DFT results

Compound  Space group  Case  Theory  Remark  Mean atomic volume [Å3/atom]  observed
K2Pb2S3  C2/m  -  r²SCAN  -  32.9  -
InAu  P-1, No. 2  -  PET-OMAD-S (machine-learned potential)  -  20.9  -
WNbSiC₃  P3m1, No. 156  +1.6% equibiaxial strain in (10-10)  PBEsol  -  12.5  -
In3SbTe2  P-3m1  -  rMS-RPBEl  -  29.4  -
SiCl₃  R-3, No. 148  -  PBEsol+D3  -  27.1  -
Mo₂TiWTe₈  Pmm2, No. 25  -  rVV10  -  26.9  -
Pt₆TiZn  P4/mmm, No. 123  -  SevenNet-0 (machine-learned potential)  -  15.4  -
Al₃GaN₂As₂  P3m1, No. 156  -  r²SCAN  -  16.3  -
niobium indium carbide  R3m, No. 160  -  PET-OMat-S (machine-learned potential)  -  16.0  -
AgAuO₂  Pmna, No. 53  -  LDA  doubtful: it relaxed to a cell whose proportions differ from the given one's by over 8%  13.8  -
Zn₃S₂Te  P3m1, No. 156  -1.5% equibiaxial strain in (0001)  PET-MAD-S 1.6 (machine-learned potential)  -  21.9  -
La₃CdO  Pm-3m, No. 221  uniaxial strain ∥ [110]: +2%  HSE06  -  26.6  -
PbSnAg₂Br₆  Cm, No. 8  -  r2SCAN+rVV10  -  35.1  -
cubic perovskite HgCsF₃  -  -1.2% equibiaxial strain in (111)  PET-OMat-S (machine-learned potential)  -  20.2  unstrained HgCsF3 (Pm-3m): volume 19.09 Å³/atom (diffraction)
ZnAl2GeN4  I-42m  -  PBEsol  -  10.9  -
AgRb₂TeH  P4/mmm, No. 123  -  r2SCAN+rVV10  -  29.3  -
Ag₂NiGd₃  P4/mmm, No. 123  -  PBEsol  -  21.9  -
Cs₂GeF₂Cl₄  I4/mmm, No. 139  at 4 GPa  PET-MAD-S 1.6+D3(BJ) (machine-learned potential)  -  23.0  -
TaAlPb₂O₆  R-3, No. 148  -  MACE-MPA-0 (machine-learned potential)  -  12.5  -
Ta3NbCr8  P-4m2  -  PET-OMat-S (machine-learned potential)  -  13.9  -
La3In2  Immm  -3.6% biaxial strain in the (010) plane  PET-OMAD-S (machine-learned potential)  -  29.0  -
CoV₂  I4/mcm, No. 140  -  PBEsol  -  12.2  -
Sc₃CdN  Pm-3m, No. 221  -  HSE06  -  17.7  -
BaSrMgAs2  Cmc21  at 1 GPa  SG4  -  28.9  -
Cu₂MgB₂  I4/mmm, No. 139  -  MACE-MPA-0 (machine-learned potential)  -  10.6  -
Ag₃Ni  I4/mmm, No. 139  -  MACE-MPA-0 (machine-learned potential)  -  16.2  -
Sn₄Al₂O₁₁  P-1, No. 2  -  SevenNet-l3i5+D3(BJ) (machine-learned potential)  -  12.8  -
AgCuB₂S₄  I-4, No. 82  +2.4% equibiaxial strain in (100)  r2SCAN+D4  -  15.3  -
SrRaBr₄  R-3m, No. 166  -  optB86b-vdW  -  36.5  -
MgPb2SSe2  P-3m1  -  PBEsol  -  24.8  -
GaAuZr₂  Cmmm, No. 65  -  HSE03  -  19.2  -
HgTl₂SiSe₄  I-42m, No. 121  -  PET-OMAD-S (machine-learned potential)  -  30.8  -